First-principles data

Bi$_2$O$_3$ (Fd$\bar{3}$m, #227) / r²SCAN / B$_0$: 31 GPa; vs measured: Bi2O3 (alpha, monoclinic, P21/c): bulk modulus 85.4 GPa (powder, 300 K, high-pressure synchrotron XRD)
Hg$_2$SnSe$_4$ (P2$_1$2$_1$2$_1$, #19) / r²SCAN+rVV10 / ΔH$_f$: -0.3 eV per atom
InAlP2 (Pmn21) / r²SCAN / volume: 23 Å3/atom
Al$_3$B$_5$ (R$\bar{3}$m, #166) / r²SCAN / B$_0$: 180 GPa
Ru2Al4Si (Pnma) / r²SCAN / calculated E$_{gap}$: 0.0 eV
BaSrMnUO$_6$ (Pc, #7), temperature: 300 / Boltzmann equation in PET-OMat, on a structure that the potential relaxed and DFT didn't / MLIP-BTE ⟨κ$_{lat}$⟩ at 300 K: 1.92 W/(m·K) / largest principal value of the lattice thermal conductivity tensor at 300 K (machine learning interatomic potential, phonon BTE): 2.05 W/(m·K) / κ$_L$ along the lowest-κ direction at 300 K (MLIP, BTE): 1.82 W/(m·K) / max/min LTC anisotropy at 300 K (MLIP-BTE): 1.13 / isotropic average of κ$_l$ at 300 K in the absence of isotopic disorder (MLFF-based Boltzmann transport calculation): 1.92 W/(m·K) / average fractional linewidth Γ/ω at T = 300 K from the phonon BTE with an ML potential: 4.64 %
KTaO$_2$F (P3$_1$21, #152) / r²SCAN / volume: 13 Å3/atom
Sr$_6$Ca$_2$YO$_9$ (R$\bar{3}$, #148) / r²SCAN+rVV10 / volume: 16 Å3/atom